Computed values

| Formula | Space group | Case | Method | Remark | Result | measured |
|---|---|---|---|---|---|---|
| Cs3CuF5 | P4/mbm | - | PET-OMat-S (machine-learned potential) | - | volume 24 Å³/atom | - |
| PtAgCuAl | Pmmm | +1.6% uniaxial strain along [010] | r2SCAN | - | density of states within about 0.2 eV of the Fermi level 0.334 states/eV per atom; mean Fermi velocity 7.903 10⁵ m/s; energy relative to the unstrained cell 0.757 meV/atom; uniaxial stress, positive in tension 1.419 GPa | - |
| Ba2BiTaO6 | R-3 | - | PBE | - | calculated band gap 2.6 eV | Ba2BiTaO6 (R-3): band gap = 3.2 eV (film, 40 nm, optical absorption) |
| ZnHgSeTe | R3m | - | PET-OMat-S (machine-learned potential) | - | shear modulus (Hill average) 16.59 GPa; Young's modulus (Hill average) 43.83 GPa; elastic constant C11 64.08 GPa; elastic constant C12 27.94 GPa; elastic constant C13 26.53 GPa; elastic constant C33 78.71 GPa | - |
| In3 Mg1 | P4/mmm, tetragonal | initial space group P4/mmm | PBE | - | bulk modulus 36 GPa | - |
| Al2 As1 B3 N4 | Cm, monoclinic | at p = 4.5 GPa | rev-vdW-DF2 | - | density of states within about 0.2 eV of the Fermi level 0.028 states/eV per atom | - |
| NaPAsI | P4mm | - | PBEsol | - | electron effective mass 0.27 m_e | - |
| C2 Mn1 Ru4 Ta3 | P4/mbm, tetragonal | - | PBE | - | magnetic moment 0.0 μB/atom | - |
| Au1 Cu1 Pd2 Sn2 | P3̄m1, trigonal | at p = 7.5 GPa | PET-OMat-S (machine-learned potential) | - | volume 17 Å³/atom | - |
| Cd3 S2 Se2 Sn1 | P3m1, trigonal | - | PBE | - | volume 30 Å³/atom | - |
| Cs5 Na1 Se3 | P6̄2m, hexagonal | - | SCAN | doubtful: it includes the strain energy of another functional's geometry | formation energy -1.1 eV/atom | - |
| Na1 O8 Ta3 | Pmmn, orthorhombic | uniaxial strain ∥ [010]: +1.2% | PBEsol | - | energy relative to the unstrained cell 0.633 meV/atom; uniaxial stress, positive in tension 1.335 GPa | - |